Crystal  Symmetry  System  Method  Remark  Volume [Å³/atom]  expt.
Ti3MoSe8  P-3m1  -  r2SCAN+rVV10  -  21.6  -
CdCu₇S₅Se₃  #156  -  SevenNet-0 (machine-learned potential)  -  19.7  -
Zr₃GeP  #63  -  DFT-r2SCAN  -  20.1  -
CoFe₂Si  #225  -  DFT-r2SCAN  doubtful  11.3  -
Mg₃Y₄Ga  #123  biaxially strained by +1.5% in the (001) plane  PET-OMat-S (machine-learned potential)  -  26.5  -
FeCo₈  #139  +0.8% strain applied along the [100] axis  PET-OMat-S (machine-learned potential)  -  11.0  -
TlVF8  Amm2  -1% uniaxial strain along [001]  DFT-r2SCAN  -  13.3  -
FePtF₆  #148  -  DFT-r2SCAN  -  12.7  -
Ba₂AuO₂Br  #166  -  SevenNet-0 (machine-learned potential)  -  28.2  -
Ga₂NSb  #156  -  DFT (LDA)  -  18.5  -
YWN3  C2/c  at 5 GPa  DFT-PBEsol  -  13.7  -
C₆H₃F₃  #15  pressurized to 1.5 GPa  rVV10  -  9.7  C6H3F3 (C2/c) at ambient pressure: volume = 11.65 Å³/atom (233 K, diffraction)
C₁₄H₁₄N₄O₆  #2  -  r2SCAN+D3(BJ)-ATM  -  8.8  volume = 9.09 Å³/atom (100 K, diffraction)
Mg₂Hg₅STe₆  #8  -  PET-MAD-S 1.6 (machine-learned potential)  -  33.5  -
Hg₃SnSe₂Te₂  #123  -  DFT-PBEsol  -  25.9  -
YAu₂Sn  #225  -  DFT-PBEsol  -  20.8  -
InGaSSe  #31  biaxially strained by +1% in the (001) plane  DFT-r2SCAN  -  24.8  -
Zr₅TiGa₂C₂  #38  -  r2SCAN+SOC  -  17.3  -
TaMoRh2  P4/mmm  at 7.5 GPa  DFT-r2SCAN  -  14.7  -
RuTiTaO₆  #102  -  DFT-r2SCAN  -  11.0  -
Ba₄Bi₂O  #107  -  DFT-HSE06  -  37.6  -
H₃PSe₄  #8  -  rev-vdW-DF2  -  22.3  -
HgZnSe₂  #186  -  Stillinger-Weber (force field)  -  25.3  -
C10H16O5  P1  at 1 GPa  rVV10  -  7.6  C10H16O5 (P1) at ambient pressure: volume = 8.60 Å³/atom (200 K, diffraction)